Simulation summary

PBEsol predicts that tetragonal BFe₂ (I4/mcm, No. 140) has a magnetization M of 1.1 μB per atom. Measurements on it find a saturation moment per atom of 1.28 μB (Al2Cu type, bulk magnetic measurements).

PET-OMat-S (machine-learned potential) predicts that an Al_Si center (site 3 of 4) in orthorhombic C₅GeSi₆ (Pmm2, No. 25) (1-in-24 replacement) has a ΔE_sub of -0.1 eV.

PBEsol gives the (001) surface of MgO (Fm-3m) (6.3 Å film) a calculated bandgap energy of 3.5 eV. Experiment gives bulk MgO (Fm-3m) a band gap of 7.8 eV.

SevenNet-0 (machine-learned potential) predicts that 2H-Si₀.₅Ge₀.₅ has a formation energy of 0.0 eV/atom.